compound & space group & system & functional & remark & highest zone-center phonon frequency [cm-1] & measured \\
\hline
BaTiO3 & Amm2 & - & GGA-PBE & without LO-TO splitting & 551 & highest zone-centre phonon = 532 cm⁻¹ (Raman scattering) \\
Ga3PAsSb & P3m1 & on the lattice of In3PAsSb & PET-OMat-S (machine-learned potential) & without LO-TO splitting & 263 & - \\
vanadium(IV) telluride & - & 2D slab, in the MoTe2 lattice & MACE-MPA-0 (machine-learned potential) & without LO-TO splitting & 256 & - \\
Hf3TiO8 & I-42m & - & GGA-PBEsol & without LO-TO splitting & 737 & - \\
hexagonal Ga2TeSe & P63mc & (0001) plane strained biaxially by +3% & r2SCAN+rVV10 & without LO-TO splitting & 284 & - \\
cubic Rb2SiF6 & Fm-3m & +0.5% uniaxial strain along [001] & GGA-PBE & without LO-TO splitting & 686 & unstrained Rb2SiF6 (Fm-3m): highest zone-centre phonon = 732 cm⁻¹ (powder, infrared absorption in Nujol mull) \\
AlBN2 & P3m1 & - & GGA-PBE & without LO-TO splitting & 1003 & - \\
B20 cobalt monogermanide & P213 & under 5 GPa pressure & SevenNet-0 (machine-learned potential) & without LO-TO splitting & 278 & - \\
hexagonal Li2Pt & P6/mmm & - & PET-MAD-S 1.6 (machine-learned potential) & without LO-TO splitting & 499 & - \\
trigonal WMo7N8 & P3m1 & - & PET-OMat-S (machine-learned potential) & without LO-TO splitting & 604 & - \\
orthorhombic GaAl2AsSb2 & Imm2 & under 6 GPa pressure & GGA-PBE & without LO-TO splitting & 380 & - \\
orthorhombic HgCdSeTe & Pmm2 & - & PET-OMAD-S (machine-learned potential) & without LO-TO splitting & 170 & - \\